Calculated properties

BN (F-43m), +3.6% shear strain between [110] and [001] / HSE06 / optical absorption threshold at 10 per micron: 10.36 eV / reflectivity at 589 nm: 11.55 % / index of refraction at 589 nm: 2.030 / extinction coefficient k at 589 nm: 0.000 / index of refraction at 193 nm: 2.195 / extinction coefficient k at 193 nm: 0.000 [experimental value: unstrained BN (zincblende, F-43m): refractive index 2.117 (visible range)]
FeNi4PdSb (P4/mmm) / optPBE-vdW / magnetization M: 0.00 μB per atom
Mo₃Ru₃Ga₂ (R3m), (0001) plane strained biaxially by +1% / PET-MAD-S 1.6 (machine-learned potential) / volume: 14.6 A^3/atom
In₂O₃ (Cmc2₁), (001) plane strained biaxially by -3% / r2SCAN / volume: 18.5 A^3/atom [experimental value: unstrained In2O3 (R-3c): volume 12.61 Å³/atom (diffraction)]
In₄GaB₂P₇ (Imm2), (010) plane strained biaxially by +3% / HSE12 / calculated minimum direct band gap: 1.361 eV / median photon energy hν for optical transitions: 5.116 eV
Be₄RuGe (F4̄3m) / PBEsol / volume: 9.5 A^3/atom
BeHg₄Se₅ (I4̄), (100) plane strained biaxially by -0.8% / HSE06 / calculated band gap: 0.59 eV
CaCrF6 (R-3) / LDA+U / volume: 12.8 A^3/atom [experimental value: volume 14.54 Å³/atom (diffraction)]
NbV₄Pd₅ (P4/mmm) / LDA (remark: doubtful: it includes the strain energy of another functional's geometry) / heat of formation: -0.22 eV atom⁻¹
U2RuGa8 (P4/mmm) / mBEEF (remark: not the ground state) / calculated band gap: 0.00 eV
Ba2AuP (R3m) / N12 / G_VRH: 13.07 GPa / Hill-averaged Young's modulus: 33.56 GPa / second-order elastic constant C11: 44.20 GPa / second-order elastic constant C12: 19.62 GPa / second-order elastic constant C13: 15.87 GPa
V₄CoNi₃Si₄ (Pmm2) / r2SCAN / maximum first-shell bond length around vanadium: 2.993 angstrom